At the hybrid DFT (HSE06) level, ordered W0.5Mo0.5Pt (P4/mmm) (lattice fixed to that of WMoRh2) (remark: without LO-TO splitting) shows a highest zone-center phonon of 255 cm⁻¹.

At the hybrid DFT (HSE06) level, TaGa3 (Fmmm) shows a density of states within about 0.4 eV of the Fermi level of 0.136 states/eV per atom and a highest zone-centre vibration of the computed cell of 244.3 cm⁻¹.

According to DFT (PBEsol), ordered In0.6Ga0.4P0.4As0.6 (C2) has a volume of 24.7 Å³ per atom.

At the HSE06+BSE level, SnSe2O6 (P21/c) shows a binding energy of the lowest direct exciton of 0.864 eV, an energy of the lowest bright exciton of 4.489 eV and a refractive index at 589 nm with excitons of 1.948.

At the DFT (PBEsol) level, K3ZnF6 (P-1) (+3% biaxial strain in the (001) plane) shows a volume of 16.4 Å³ per atom.

At the r2SCAN+D3(BJ)-ATM level, CaNb2O6 (calcium metaniobate) (C2/m) (biaxial ε_∥ = +1%, (001) plane) shows a mean electronic relative permittivity of 3.958 and a long-wavelength refractive index (mean over directions) of 1.989. In the lab, unstrained CaNb2O6 (fersmite, Pbcn) shows a refractive index of 2.1 (single crystal, middle principal value).

According to PET-OMAD-S (machine-learned potential), GaAl5N5P (R3) has a shear modulus (Hill average) of 89.36 GPa, a Young's modulus (Hill average) of 226.3 GPa, an elastic constant C11 of 297.5 GPa, an elastic constant C12 of 117.1 GPa, an elastic constant C13 of 81.29 GPa and an elastic constant C33 of 299.8 GPa.

According to vdW-DF3-opt2, GaPO4 (gallium orthophosphate) (I-4) (uniaxial strain ∥ [110]: +1%) has a calculated band gap of 4.52 eV. Experiment gives unstrained GaPO4 (P3121) a band gap of 7.1 eV.

According to DFT (r2SCAN), SrRh2SiAs (I4mm) has a density of 7.119 g/cm³, a mean distance to the nearest neighbour of 2.558 Å, a lattice constant a of 4.129 Å, a lattice constant c of 10.85 Å and a mean distance from the Rh site to its 4 nearest neighbours of 2.426 Å.

According to DFT (r2SCAN), TaGa (P21/m) has a volume of 16.2 Å³ per atom.

According to DFT (r2SCAN), KH2N (P21/m) has a mean electronic relative permittivity of 2.543 and a long-wavelength refractive index (mean over directions) of 1.595.

According to r2SCAN+rVV10, MnPt5 (Cmmm) (biaxial ε_∥ = +1%, (010) plane) has a density of states within about 0.2 eV of the Fermi level of 0.797 states/eV per atom, a spin polarisation near the Fermi level of 21.17 % and a largest spin moment on one atom of 4.169 μB.